Calculated properties

compound & symmetry & case & experiment & theory & remark & result \\
\hline
In3GaSe4 & P3m1 & -0.75% uniaxial strain along [1-100] & - & PET-MAD-S 1.6+D3(BJ) (machine-learned potential) & - & atomic volume 28.0 Å3/atom \\
SnGe3 & Cm & +1.5% shear strain between [001] and [100] & - & SevenNet-l3i5 (machine-learned potential) & - & strain-induced change in total energy 0.347 meV per atom; τ$_{shear}$ 0.278 GPa \\
CdMg$_4$O$_5$ & I$\bar{4}$m2, No. 119 & - & - & PET-OMat-S (machine-learned potential) & - & atomic volume 13.1 Å3/atom \\
ZnGeN2 & P-6m2 & - & - & PET-OMat-S (machine-learned potential) & doubtful: it includes the strain energy of another functional's geometry & E$_f$ 0.68 eV atom⁻¹ \\
CuCd$_2$GaS$_4$ & I$\bar{4}$2m, No. 121 & - & - & PET-MAD-S 1.6 (machine-learned potential) & - & E$_f$ -0.76 eV atom⁻¹ \\
AlIn$_2$GaAs$_4$ & P$\bar{4}$2m, No. 111 & - & - & HSE06@PBE & - & calculated E$_g$ 0.97 eV \\
SrAuAs & P6$_3$/mmc, No. 194 & biaxial ε$_∥$ = +3%, (10$\bar{1}$0) plane & - & r²SCAN & doubtful: the k-mesh, or the interpolation on it, may be too coarse; without LO-TO splitting & maximum zone-center phonon frequency (no LO-TO splitting) 145 cm^-1 \\
Fe$_3$CoPt$_3$Ni$_5$ & Pmm2, No. 25 & biaxial ε$_∥$ = +3%, (001) plane & - & GGA-PBEsol & - & a 3.719 Å; cell parameter along the b axis 3.722 Å; unit-cell edge length c 10.58 Å; density 12.53 g/cc; average distance from each atom to its closest neighbor 2.557 Å; shortest Fe nearest-neighbour distance 2.557 Å \\
Li6SbBi & R-3m & -0.5% biaxial strain in the (0001) plane & - & SCAN & - & calculated E$_g$ 0.73 eV \\
Sb$_2$TlP$_3$ & P$\bar{6}$m2, No. 187 & - & - & MACE-MPA-0 (machine-learned potential) & - & E$_f$ 0.29 eV atom⁻¹ \\
Cd3Se2S & Imm2 & - & - & GGA-PBE & - & density 5.117 g/cc; average distance from each atom to its closest neighbor 2.610 Å; a 4.320 Å; cell parameter along the b axis 12.97 Å; unit-cell edge length c 6.110 Å; ⟨d⟩ from the Cd site to its 4 NNs 2.647 Å \\
rock-salt niobium nitride & - & - & a = 4.394 Å (NaCl type, 298 K), density 8.43 g/cm³ (B1 (NaCl)) & GGA-PBE & - & a 4.419 Å; density 8.229 g/cc; average distance from each atom to its closest neighbor 2.210 Å; d$_{min}$(Nb–any atom) 2.210 Å \\
RbNaSeO4 & P-3m1 & - & - & GGA-PBEsol & doubtful & hole conductivity effective mass (directional harmonic mean) 4.662 m_0 \\
Ge$_3$Si & C2/m, No. 12 & +1.6% biaxial strain in (100), no Poisson relaxation & - & PET-OMAD-S (machine-learned potential) & - & strain-induced change in total energy 5.910 meV per atom; avg. in-plane stress (+ = tension) 2.599 GPa \\
arsenic pentoxide & Fdd2, No. 43 & - & As2O5 (P212121): volume 12.07 Å³/atom (diffraction) & LDA & - & atomic volume 14.0 Å3/atom \\
ScCa$_2$TaO$_6$ & Pmm2, No. 25 & in the ScPb$_2$TaO$_6$ lattice & - & HSE & - & calculated E$_g$ (direct) 4.479 eV \\
ScBN$_2$ & Pmm2, No. 25 & in the GaBN$_2$ lattice & - & r²SCAN & - & N(E) within ~0.2 eV of E$_F$ 0.110 states/eV per atom \\
InGa$_4$AlN$_6$ & Cm, No. 8 & biaxial ε$_∥$ = -2%, (010) plane & - & GFN1-xTB (tight binding) & - & atomic volume 13.2 Å3/atom \\
LiSbTe$_2$ & R3m, No. 160 & - & - & PET-OMat-S (machine-learned potential) & - & atomic volume 37.0 Å3/atom \\
CdNi$_2$O$_4$ & Fd$\bar{3}$m, No. 227 & biaxial ε$_∥$ = +0.75%, (110) plane & - & SevenNet-0 (machine-learned potential) & - & atomic volume 11.6 Å3/atom \\
W$_2$Ti$_2$Si$_3$Ge & Pm, No. 6 & - & - & PET-OMat-S (machine-learned potential) & - & E$_f$ -0.23 eV atom⁻¹ \\
TiRu2Al & P4/mmm & +3% uniaxial strain along [001] & - & r2SCAN+D3(BJ) & - & lowest ω$_{opt}$(Γ) (< 0 if imaginary) 159.0 cm^-1 \\
AgSb$_3$ & Pm$\bar{3}$m, No. 221 & - & - & PBE+D3 & doubtful: the k-mesh, or the interpolation on it, may be too coarse & N(E) within ~0.2 eV of E$_F$ 0.576 states/eV per atom; ⟨v$_F$⟩ 7.369 10⁵ m/s \\
Ge$_2$ZrTiO$_8$ & P2, No. 3 & biaxial ε$_∥$ = +1.5%, (001) plane & - & r²SCAN & doubtful & hole conductivity effective mass (directional harmonic mean) 2.698 m_0 \\